Simulation summary

RbAgHgSe₂ (I4̄m2, #119) was studied in DFT-PBEsol (remark: doubtful: the gap is so narrow that the bands may be crossed or inverted), where its calculated smallest direct gap equals 0.120 eV. LiKPb₂Cl₆ (R3, #146) (lattice fixed to that of LiAgPb₂Cl₆) was studied in DFT-PBEsol, where its calculated smallest direct gap equals 3.696 eV. K₂Au₂TiSe₄ (C222, #21) (lattice fixed to that of K₂Ag₂TiSe₄) was studied in B3PW91, where its calculated smallest direct gap equals 2.581 eV and its median energy of the optical transitions equals 5.692 eV. Experimentally, BiOI (P4/nmm) has a smallest direct gap of 1.94 eV (298 K, optical absorption). tetragonal BiOI was studied in r2SCAN+SOC, where its calculated smallest direct gap equals 1.534 eV. Within DSH, Ca₂AlNbO₆ (Fm3̄m, #225) is found to have a calculated smallest direct gap of 5.681 eV. Within TASK, BaGa₂B₂O₇ (Cmcm, #63) ((001)-plane biaxial strain: -4.5%, cell clamped out of plane) is found to have a calculated smallest direct gap of 6.479 eV. Within HSE06+D3, CGa4Cl6O (R3m) (at 1 GPa) is found to have a calculated smallest direct gap of 3.689 eV and a hole mass (harmonic mean over directions) of 1.044 m_e. Within DFT-HSE06, Sr₂BiTaO₆ (Fm3̄m, #225) is found to have a calculated smallest direct gap of 3.312 eV and a hole mass (harmonic mean over directions) of 0.340 m_e. Within r2SCAN+rVV10, CoI₃ (C2/m, #12) ([010] axis strained uniaxially by +0.8%) is found to have a calculated smallest direct gap of 0.979 eV. W₂SnS₅Te (Cm, #8) was studied in r2SCAN+D3(BJ), where its calculated smallest direct gap equals 0.811 eV. CdMg₃Se₂Te₂ (R3m, #160) was studied in DFT-HSE06, where its calculated smallest direct gap equals 2.111 eV. Within evGW@r2SCAN, Bi3S3O2 (I4/mmm) (at 4 GPa) is found to have a calculated smallest direct gap of 0.676 eV. As measured, unstrained CsBiS2 (β, CsSbS2 type, P21/c) has a band gap of 1.43 eV. CsBiS₂ (R3m, #160) (lattice fixed to that of CsBiSe₂) was studied in evGW0@PBEsol, where its calculated smallest direct gap equals 2.357 eV. Within DFT-PBEsol, ScTlSe₂O₈ (P3̄m1, #164) is found to have a calculated smallest direct gap of 3.584 eV. Within HSE06+D3(BJ), C₇H₅Br₂NO₂ (P1̄, #2) is found to have a calculated smallest direct gap of 3.770 eV and a hole mass (harmonic mean over directions) of 2.558 m_e. Within DFT-HSE06, MnZrO₃ (R3c, #161) (+1.5% (0001) biaxial strain) is found to have a calculated smallest direct gap of 4.466 eV and a largest spin moment on one atom of 4.541 μB. Measurements on unstrained SiO2 (P42/mnm) find an optical gap of 8.75 eV (single crystal, 290 K, optical absorption threshold). Within DFT-HSE06, SiO2 (P6322) (-1% uniaxial strain along [1-100]) is found to have a calculated smallest direct gap of 7.384 eV, an energy relative to the unstrained cell of 0.617 meV/atom and a uniaxial stress, positive in tension of -0.786 GPa. Cs₂KYBr₆ (Fm3̄m, #225) (+1.2% (001) biaxial strain) was studied in evGW0@PBEsol, where its calculated smallest direct gap equals 6.775 eV. Within DD-RSH-CAM, Rh2BiAsS2 (P21) is found to have a calculated smallest direct gap of 1.456 eV. Within r2SCAN50, In8P3Sb5 (Cm) (Cm order with 54% unlike pairs) is found to have a calculated smallest direct gap of 2.380 eV. TiSn₂PtSe₈ (P2/m, #10) was studied in r2SCAN+D3(BJ) (remark: doubtful: the gap is so narrow that the bands may be crossed or inverted), where its calculated smallest direct gap equals 0.285 eV. C₇H₆N₄Te (P1̄, #2) was studied in PBE0, where its calculated smallest direct gap equals 3.057 eV. double perovskite Sr₂AlNbO₆ ((111)-plane biaxial strain: +2.25%, cell clamped out of plane) was studied in r2SCAN+rVV10, where its calculated smallest direct gap equals 3.323 eV. Within GW (G0W0 from PBEsol), ZnGa₂S₄ (Fd3̄m, #227) is found to have a calculated smallest direct gap of 2.464 eV. As measured, Cd0.2Zn0.8Se (alloy, zincblende, F-43m) has a band gap of 2.37 eV (film, 300 K, spectroscopic ellipsometry). Within DFT-HSE06, ordered Cd₀.₂Zn₀.₈Se (I4̄m2, #119) (lattice fixed to that of PbZn₄Se₅) is found to have a calculated smallest direct gap of 1.782 eV. AgCNS (C2/c, #15) was studied in DFT-r2SCAN, where its calculated smallest direct gap equals 2.973 eV. C₁₀H₁₆N₂S₂ (P1̄, #2) (under an applied pressure of 1 GPa) was studied in DD-RSH-CAM, where its calculated smallest direct gap equals 4.766 eV. Within PBE0, Y3NbO7 (Cmcm) (+2.4% biaxial strain in the (001) plane) is found to have a calculated smallest direct gap of 5.395 eV. Within GW (G0W0 from r2SCAN), InGaAlSb₃ (Cm, #8) ([001] axis strained uniaxially by -3%) (remark: doubtful: the k-mesh, or the interpolation on it, may be too coarse) is found to have a calculated smallest direct gap of 1.096 eV. Within DFT-HSE06, SnGe₅SeTe₅ (Cm, #8) ([001] axis strained uniaxially by -1.5%) is found to have a calculated smallest direct gap of 0.756 eV. HfTiS₃Se (Cm, #8) ([001], [010] shear strain component = +1.8%) was studied in evGW@r2SCAN, where its calculated smallest direct gap equals 1.399 eV. Within DSH, LaKSeTe (R3m, #160) (lattice fixed to that of LaTlSeTe) is found to have a calculated smallest direct gap of 3.470 eV.